r2SCAN+rVV10 run on TiNi4Al5 (No. 123), (110) slab, 6.0 Å film (remark: doubtful: it includes the strain energy of another functional's geometry) finished: E_surf = 2.02 J/m2
DFT (PBEsol) run on Tc2P3 (C2/m) finished: density of states N(E) averaged over approximately EF ± 0.4 eV = 0.315 states/eV per atom
r2SCAN+D3(BJ) run on In2Ga6P7As (No. 160), gallium-site silicon (Si_Ga) (site 5 of 6), 1 in 18 finished: substitutional energy = 1.67 eV
DFT (r2SCAN) run on Hf4VN4 (No. 87), (110) slab, 4.9 Å film finished: workfunction = 2.95 eV
PET-MAD-S 1.6 (machine-learned potential) run on Nb2V3Al (No. 166) finished: elastic stiffness c44 = 66.55 GPa, νH = 0.336, polycrystalline longitudinal sound velocity = 5.689 km s⁻¹, transverse wave speed cT in a polycrystalline solid = 2.825 km s⁻¹, θD from elastic constants = 378.3 K
hybrid DFT (HSE06) run on 1T-SnSe2 (P-3m1), Li substituting for Sn, 1 in 9 finished: calculated largest energy gap near the Fermi level = 0.682 eV, calculated energy gap between occupied and unoccupied states = 0.000 eV [expt.: undoped SnSe2 (P-3m1): band gap 1.21 eV (300 K, piezoreflectance)]
optB88-vdW run on TiWMo2Si8 (No. 123), neutral silicon vacancy (V_Si) (next to 1 Mo, 5 Si and 4 Ti), 48-atom cell, from the pure elements (remark: doubtful: it includes the strain energy of another functional's geometry) finished: formation energy E_f = 2.06 eV
DFT (PBEsol) run on Hf6CN5 (No. 12) finished: cell parameter a = 13.94 Å, lattice constant b = 3.194 Å, length of lattice vector c = 6.383 Å, crystallographic density Dx = 13.85 g/cm³, mean nearest-neighbor separation = 2.240 Å, β angle of the conventional unit cell = 103.3 °